Computed values

PBEsol predicts that tetragonal In6P3As2Sb (P-4m2, no. 115) (uniaxially strained by -2.4% along [110]) has a volume per atom of 28 Å3/atom.
MACE-MPA-0 (machine-learned potential) predicts that monoclinic ordered Ta0.25Nb0.75N (C2, no. 5) has a volume per atom of 11 Å3/atom.
PBE predicts that tetragonal Pb3S2Se (I4/mmm, no. 139) ((001) in-plane biaxial strain of +1.6%) has a volume per atom of 29 Å3/atom.
Experimentally, unstrained TaN (P-62m) has a volume of 11.34 Å³/atom (diffraction). PBE predicts that TaN (P-62m) (+1.5% biaxial strain in the (10-10) plane) has a volume per atom of 12 Å3/atom.
vdW-DF-C09 gives GeAsSbSe4 (R3m) a volume per atom of 24 Å3/atom.
PBE+D3(BJ) gives Mo4SSe7 (Pm) (-3% biaxial strain in the (001) plane) a volume per atom of 18 Å3/atom.
When AlAs (F-43m) is measured, the volume is 22.67 Å³/atom (diffraction). PBEsol gives wurtzite aluminium arsenide (P6_3mc, no. 186) (remark: doubtful) a volume per atom of 23 Å3/atom.
PET-OMat-S (machine-learned potential) gives orthorhombic Li2BiSbS4 (Pmma, no. 51) a volume per atom of 22 Å3/atom.
SevenNet-l3i5 (machine-learned potential) predicts that orthorhombic Ag5CuSn2 (Pmm2, no. 25) (uniaxially strained by +3% along [100]) has a volume per atom of 19 Å3/atom.
r²SCAN gives trigonal ordered HgS0.5Se0.5 (P3m1, no. 156) a volume per atom of 28 Å3/atom.
MACE-MPA-0 (machine-learned potential) gives rhombohedral ordered In0.5Ga0.5AlO3 (R3, no. 146) (uniaxially strained by +1.5% along [1-100]) a volume per atom of 10 Å3/atom.
r²SCAN predicts that hexagonal CsBa2AsBr2 (P-6m2, no. 187) ((0001) in-plane biaxial strain of +1.5%) has a volume per atom of 42 Å3/atom.
As measured, unstrained HfSiO4 (I41/amd) has a volume of 10.73 Å³/atom (diffraction). PBEsol predicts that orthorhombic hafnium(IV) silicate (Fmmm, no. 69) ((100) in-plane biaxial strain of -1.2%) has a volume per atom of 23 Å3/atom.
PBEsol predicts that GaAl7N8 (P3m1) has a volume per atom of 11 Å3/atom.
PBEsol predicts that rhombohedral CoNiSi4 (R-3m, no. 166) (pressure: 2.5 GPa) has a volume per atom of 12 Å3/atom.
r²SCAN gives tetragonal Cs2PbZnBr6 (P4/mmm, no. 123) a volume per atom of 36 Å3/atom.